Ge4N7SrTl in P31c, spin-paired calculation
functional: r2SCAN meta-GGA
volume: 13 Å³/atom

Nb4PS4 in I4/mcm
functional: r2SCAN meta-GGA
volume: 28 Å³/atom

K3NiS2 in R-3c
functional: r2SCANh
volume: 30 Å³/atom

Ca2Mg2SeS3 in P2/c
functional: r2SCAN meta-GGA
bulk modulus: 66 GPa

CuInSe2 in P2/m
functional: r2SCAN+rVV10
volume: 24 Å³/atom
measured: CuInSe2 (I-42d): volume = 24.30 Å³/atom (293 K, diffraction)

MgN2O2PY in Pnma
functional: r2SCAN meta-GGA
volume: 12 Å³/atom

Mg2Na3NbO6 in Fddd
functional: r2SCAN meta-GGA
energy of formation: -2.6 eV/atom

Cs2SnTe3 in C2/m
functional: r2SCAN meta-GGA
volume: 49 Å³/atom